DFT results

According to PBE, InAl5N3As3 in P3m1 has a formation energy of -0.42 eV atom⁻¹. At the rev-vdW-DF2 level, NbMoSe3Te in P3m1 (+2% biaxial strain in the (0001) plane, other dimensions held) shows a DOS near E<sub>F</sub> (about ±0.2 eV) of 0.568 states/eV per atom, an E<sub>strained</sub> − E<sub>unstrained</sub> of 9.045 meV per atom and an average in-plane normal stress (+ tensile, − compressive) of 3.369 GPa. When unstrained InSb (F-43m) is measured, the volume is 34.12 Å³/atom (diffraction). According to LDA, wurtzite InSb in P6<sub>3</sub>mc, #186 ((0001) biaxial strain, ε = -1.5%) has an average volume per atom of 33.2 Å^3/atom. At the PBEsol level, MgCd5S6 in P31m (+3% uniaxial strain along [0001]) shows a m<sub>e</sub>* of 0.15 m_e. At the LDA level, rutile TiO<sub>2</sub> shows a lowest optical phonon frequency at Γ (imaginary shown as negative) of 94.92 1/cm. At the LDA level, AgS in C2/c, #15 ((001) biaxial strain, ε = -2.4%) shows a DOS near E<sub>F</sub> (about ±0.2 eV) of 0.399 states/eV per atom, a Fermi-surface average of v<sub>F</sub> of 5.764 10⁵ m/s, an E<sub>strained</sub> − E<sub>unstrained</sub> of 4.170 meV per atom and an average in-plane normal stress (+ tensile, − compressive) of -1.457 GPa. According to PET-OMat-S (machine-learned potential), VNbO4 in Cmmm has a relative energy vs. the P21/c polymorph of 14.71 meV per atom. At the PBE level, HfTaMo<sub>2</sub> in P4/mmm, #123 shows a DOS near E<sub>F</sub> (about ±0.2 eV) of 1.138 states/eV per atom and a Fermi-surface average of v<sub>F</sub> of 4.907 10⁵ m/s. At the PBEsol level, Al2O3 in R-3 (+1.6% biaxial strain in the (0001) plane) shows an E<sub>strained</sub> − E<sub>unstrained</sub> of 7.452 meV per atom and an average in-plane normal stress (+ tensile, − compressive) of 8.297 GPa. According to HSE06, In<sub>2</sub>ClI in Amm2, #38 has a computed smallest valence-to-conduction band gap at the same k-point of 1.747 eV. According to r²SCAN, SnGeBiSb<sub>3</sub>Te<sub>8</sub> in Pm, #6 has an a-axis length of 7.489 Å, a b of 4.344 Å, a unit-cell parameter c of 14.18 Å, a ρ of 6.550 g/cc, a mean nearest-neighbour (NN) spacing of 2.930 Å and a β angle of the conventional unit cell of 101.0 °. At the r²SCAN level, TaVN<sub>2</sub> in P3m1, #156 (under uniaxial strain of -2% in the [0001] direction) shows a DOS near E<sub>F</sub> (about ±0.4 eV) of 0.536 states/eV per atom and a uniaxial normal stress (compression negative) of -11.47 GPa. At the r²SCAN level, Pt<sub>2</sub>GeSi in Pmma, #51 ((001) biaxial strain, ε = -2%) shows a longest Ge bond length in the first coordination shell of 2.575 Å and a lattice strain perpendicular to the (001) planes of 1.518 %. Experimentally, NiSi (Pnma) has a band gap of 0 eV (metallic, no gap). According to optB86b-vdW, NiSi in Fm-3m has a computed VBM–CBM gap of 0.00 eV. According to WC, CaFe<sub>2</sub>HfO<sub>6</sub> in R32, #155 has a net magnetic moment μ of 0.62 μB/atom. According to PW91, monoclinic NiP<sub>2</sub> in C2/c, #15 has a m<sub>e</sub>* of 0.17 m_e. According to AM05, ZnCd<sub>3</sub>S<sub>4</sub> in Pm, #6 (P1 ordering, 42% unlike pairs) has an average volume per atom of 23.7 Å^3/atom. At the PBE level, Pb<sub>2</sub>ZrTiO<sub>6</sub> in P4mm, #99 ((100) biaxial strain, ε = -1.2%) shows an E<sub>strained</sub> − E<sub>unstrained</sub> of 2.060 meV per atom and an average in-plane normal stress (+ tensile, − compressive) of -1.705 GPa. According to PBE+SOC, a 2D form of TiSe<sub>2</sub> has a work function φ of 5.27 eV. At the HSE06@PBE level, Cd<sub>2</sub>SSe in R3m, #160 shows a computed smallest valence-to-conduction band gap at the same k-point of 1.512 eV. According to PBEsol, FeCoPtNi in P2/m, #10 has a DOS near E<sub>F</sub> (about ±0.2 eV) of 0.876 states/eV per atom, a Fermi-surface average of v<sub>F</sub> of 3.182 10⁵ m/s, a spin polarisation near the Fermi level of -55.71 % and a highest spin magnetic moment among all atomic sites of 2.837 μ_B. According to PET-OMAD-S (machine-learned potential), Ga<sub>4</sub>BAs<sub>5</sub> in R3m, #160 has a second-order elastic constant C<sub>44</sub> of 37.84 GPa. According to rev-vdW-DF2, Zn3In2S6 in P3m1 has a formation energy of -0.73 eV atom⁻¹. At the PBE+U level, Na2MnSi2O6 in Fdd2 shows an average volume per atom of 13.8 Å^3/atom.